Computed values

[optB88-vdW] K2PtC2 in P-3m1, #164, (11-20) plane strained biaxially by +4.5% (remark: without LO-TO splitting): highest zone-center phonon = 1701 cm-1 [experiment: unstrained K2PtC2 (P-3m1): highest zone-centre phonon 1840 cm⁻¹ (powder, Raman)]
[PBE0] ordered Hg0.5Zn0.5Te in P3m1, #156, +1% axial strain in the [0001] direction: computed band gap = 1.42 eV